rock-salt RbH (space group Fm-3m) was studied in r²SCAN, where its formation energy per atom equals -0.3 eV per atom. Measurements on it find a formation enthalpy of -54.34 kJ/mol, or -0.2816 eV/atom.

tetragonal CsAuBr3 perovskite was studied in HSE, where its unit-cell parameter a equals 7.928 angstrom and its lattice parameter c equals 11.742 angstrom. In the lab, it shows a = 7.759, c = 11.308 Å (tetragonal distorted perovskite, powder X-ray diffraction).

Within B3LYP, Ba2Cu3O4Cl2 (space group I4/mmm, #139) is found to have a magnetic moment of 0.1 μ_B/atom.

Within BLYP, TbB4 (space group P4/mbm, #127) is found to have a B0 of 170 GPa. As measured, TbB4 (P4/mbm) has a bulk modulus of 176.1 GPa (powder, 295 K, diamond-cell XRD to 10 GPa).

Within optB88-vdW, Co2B (space group I4/mcm, #140) is found to have a formation energy per atom of -0.2 eV per atom.

BaHgS2 (space group Pmc21, #26) was studied in r²SCAN+D3, where its volume per atom equals 28 Å^3/atom. In experiments on it, the volume is 27.86 Å³/atom (296 K, diffraction).

CuSiO3·H2O (space group R-3) was studied in PBE0, where its computed smallest valence-to-conduction band separation at the same k-point equals 5.13 eV. As measured, CuSiO3·H2O (R-3) has a band gap of 3.8 eV (rhombohedral dioptase, hexahydrate, powder, 300 K, UV-VIS reflectance).

LiBaB9O15 (space group R-3c, #167) was studied in rVV10, where its formation energy per atom equals -2.6 eV per atom.

BaPd(IO3)4 (space group P1) was studied in optB86b-vdW, where its formation energy per atom equals -0.8 eV per atom.

Within OFR2, CdSb (space group Pbca) is found to have a formation energy per atom of -0.1 eV per atom. In the lab, CdSb (Pbca) shows a formation enthalpy of -15.1 kJ/mol (298 K).

carobbiite (KF) was studied in RPBE, where its B0 equals 23 GPa. Experiment gives KF (Fm-3m) a bulk modulus of 31.9 GPa (cubic, single crystal, 298 K, derived from single-crystal elastic constants).

Within GGA-PBEsol, orthoferrite TmFeO3 is found to have an ion-clamped dielectric constant of 16.6.